When Eu3B2O6 in R-3c is calculated with PBEsol, the lattice constant a is 8.941 Å and the lattice parameter c is 12.25 Å. In experiments on it, a = 9.069, c = 12.542 Å (diffraction).